* CaWO4 (I41/a): PET-OMat-S+D3(BJ) (machine-learned potential) atomic volume 13.2 Å3/atom; vs experimental value: volume = 13.03 Å³/atom (diffraction)
* Zr8Cu2AsP (P4/m), at 5 GPa: PBEsol atomic volume 17.9 Å3/atom
* rhombohedral OsP₆O₁₂ (#148): optPBE-vdW net magnetic moment μ 0.11 Bohr magnetons per atom
* orthorhombic HRhS₂ (#31): rev-vdW-DF2 formation enthalpy -0.42 eV per atom
* tetragonal SrHfO3 (I4/mcm), +1.5% uniaxial strain along [110]: LDA strain energy E_s 2.664 meV atom⁻¹, σ (uniaxial, tension positive) 4.298 GPa
* orthorhombic ordered Al₀.₅Ga₀.₅ (#38): r2SCAN atomic volume 17.5 Å3/atom
* tetragonal CsNaOsO₄ (#82): SOGGA11-X calculated lowest direct bandgap 4.444 eV
* tetragonal Ru₂NiCuAl₂ (#99), at 5 GPa: r2SCAN atomic volume 12.3 Å3/atom